Calculated properties

Boltzmann equation in PET-MAD, on a structure that the potential relaxed and DFT didn't run on Fe2VAl (P4/mmm), temperature: 300 finished: relative weight of the Wigner coherence term in κ_lat at 300 K (BTE with an ML interatomic potential) = 0.80 %, fractional four-phonon scattering rate Γ_4/Γ_tot of heat-carrying phonons at 300 K from the Boltzmann transport equation (BTE) using an ML interatomic potential = 5.5 %, cutoff MFP giving half of the total lattice thermal conductivity at 300 K by the BTE with a machine-learned force field = 59.0 nm, lattice thermal conductivity along the a axis at 300 K from the Boltzmann transport equation with a machine learning interatomic potential = 52.98 W/(m·K), lattice thermal conductivity κ_b at 300 K from BTE calculations with an ML potential = 52.98 W/(m·K), MLIP-based BTE lattice thermal conductivity along c at 300 K = 51.15 W/(m·K) [measured: Fe2VAl (Fm-3m): thermal conductivity 26 W/(m K) (polycrystal, 300 K, less the electrons' part, laser flash and 3-omega); Fe2VAl (Heusler, Fm-3m): thermal conductivity 27 W/(m K) (300 K)]
Boltzmann equation in PET-MAD, on a structure that the potential relaxed and DFT didn't run on BaCa2Br6 (P-31m), temperature: 300 finished: relative weight of the Wigner coherence term in κ_lat at 300 K (BTE with an ML interatomic potential) = 37.84 %, fractional four-phonon scattering rate Γ_4/Γ_tot of heat-carrying phonons at 300 K from the Boltzmann transport equation (BTE) using an ML interatomic potential = 27.7 %, cutoff MFP giving half of the total lattice thermal conductivity at 300 K by the BTE with a machine-learned force field = 1.7 nm, lattice thermal conductivity along the a axis at 300 K from the Boltzmann transport equation with a machine learning interatomic potential = 0.54 W/(m·K), lattice thermal conductivity κ_b at 300 K from BTE calculations with an ML potential = 0.54 W/(m·K), MLIP-based BTE lattice thermal conductivity along c at 300 K = 0.42 W/(m·K)